Simulation summary

A 2D sheet of Ge5SiAsP5 (No. 8) (2-layer) was studied in PBEsol+D3(BJ) (remark: doubtful), where its EA equals 4.35 eV.

Within hybrid DFT (HSE06), the (100) facet of Cs2SnBrCl5 (No. 107) (film 14.8 angstroms in thickness) is found to have an EA of 4.28 eV.

Within hybrid DFT (HSE06), the (110) facet of NaCl-type cesium fluoride (film 17.1 angstroms in thickness) is found to have an EA of 0.83 eV.

Within AM05, a 2D sheet of In5GaTe5Se (remark: doubtful) is found to have an EA of 4.10 eV.

Within DFT (PBE), the (0001) facet of rhombohedral indium oxide (film 7.2 angstroms in thickness) is found to have an EA of 5.04 eV. Experiment gives In2O3 (Ia-3) an electron affinity of 4.5 eV.

The (110) facet of zincblende aluminum antimonide (film 17.4 angstroms in thickness) was studied in hybrid DFT (HSE06), where its EA equals 4.00 eV. In the lab, it shows an electron affinity of 3.6 eV ((110) face, photoelectric threshold minus the band gap).

Within DFT (PBE), the (010) facet of Cs3OCl (No. 62) (film 9.0 angstroms in thickness) is found to have an EA of 1.12 eV.

The (010) facet of SnGe4Se2Te3 (No. 8) (film 8.2 angstroms in thickness) was studied in rSCAN, where its EA equals 4.09 eV.

Within DFT (LDA), the (11-20) surface of KTiPBr (R3m) (5.7 Å film) (remark: doubtful: the cells may differ in a second way, such as a distortion that only some of them made, so their differences needn't come from the stated change) is found to have an EA of 3.42 eV.

Within HSE06@PBE, the (110) facet of cristobalite-like germanium diselenide (No. 122) (film 8.2 angstroms in thickness) is found to have an EA of 4.30 eV.

A 2D sheet of silicon phosphide was studied in hybrid DFT (HSE06), where its EA equals 3.63 eV.

Within HSE06+D3(BJ), the (11-20) facet of ordered CdS0.5Se0.5 (No. 156) (film 6.4 angstroms in thickness) is found to have an EA of 3.77 eV.

A sheet of InSe (R3m) (1 layer) was studied in r2SCAN+rVV10, where its EA equals 4.23 eV. When InSe (layered, R3m) is measured, the electron affinity is 4.45 eV (few layers).

The (001) facet of ordered Mg0.5Zn0.5O (No. 141) (film 6.4 angstroms in thickness) was studied in DFT (LDA), where its EA equals 3.31 eV.

Within hybrid DFT (HSE06), a 2D sheet of arsenic triselenide (No. 14) (1-layer) is found to have an EA of 3.55 eV.

Within HSEsol, a 2D sheet of ordered In0.5Ga0.5Se (No. 186) (1-layer) (remark: doubtful) is found to have an EA of 4.01 eV.

A (110)-oriented film of gallium nitride (approx. thickness 11 Å, In instead of the outermost Ga) was studied in DFT (PBEsol), where its EA equals 4.53 eV.

Within DFT (PBE), the (11-20) facet of ordered NaCl0.5Br0.5 (No. 166) (film 15.9 angstroms in thickness) is found to have an EA of 1.88 eV.

Within r2SCAN+D3(BJ), a sheet of Sn2S3Se (Cm) (3 layers) (remark: doubtful) is found to have an EA of 5.10 eV.

Within r2SCAN+D4, the (11-20) facet of CuPt-ordered In0.5Ga0.5Sb (No. 160) (film 11.2 angstroms in thickness) is found to have an EA of 3.98 eV.

Within HSE06@PBE, the (11-20) facet of wurtzite gallium arsenide (No. 186) (film 4.0 angstroms in thickness) is found to have an EA of 3.46 eV. As measured, GaAs (F-43m) has an electron affinity of 4.07 eV (p-type).

The (100) facet of Al3N2P (No. 44) (film 10.0 angstroms in thickness) was studied in DFT (PBE), where its EA equals 3.71 eV.

Within hybrid DFT (HSE06), the (100) facet of ordered Zr0.5Ti0.5O2 (No. 31) (film 5.8 angstroms in thickness) is found to have an EA of 2.83 eV.

Within HSEsol, the (001) facet of galena (lead sulfide) (film 6.0 angstroms in thickness) is found to have an EA of 2.74 eV. Experiment gives PbS (Fm-3m) an electron affinity of 4.6 eV (300 K).

Within PBEsol+D3(BJ), the (11-20) facet of ordered InP0.5Sb0.5 (No. 160) (film 4.4 angstroms in thickness) is found to have an EA of 3.47 eV.

The (11-20) surface of InAlO3 (R3c) (5.2 Å film) was studied in optB88-vdW, where its EA equals 5.01 eV.

Within HSE06@PBE, the (001) facet of B1 magnesium sulfide (film 10.4 angstroms in thickness) is found to have an EA of 2.31 eV.

A 2D sheet of bismuth tellurochloride (No. 186) (3-layer) was studied in HSEsol (remark: doubtful), where its EA equals 6.62 eV.

Within HSE06@PBE, a 2D sheet of WSSe (No. 164) (2-layer) (remark: doubtful) is found to have an EA of 2.98 eV.

Within DFT (PBE), the (11-20) facet of ordered Ga0.5Al0.5N (No. 160) (film 6.3 angstroms in thickness) is found to have an EA of 3.70 eV.

The (110) facet of NaCl-type barium telluride (film 5.0 angstroms in thickness) was studied in hybrid DFT (HSE06), where its EA equals 1.83 eV. Experiment gives BaTe (cubic, Fm-3m) an electron affinity of 1.43 eV (298 K).

The (11-20) facet of ordered In0.2Ga0.8Sb (No. 160) (film 6.7 angstroms in thickness) was studied in DFT (PBEsol), where its EA equals 4.34 eV.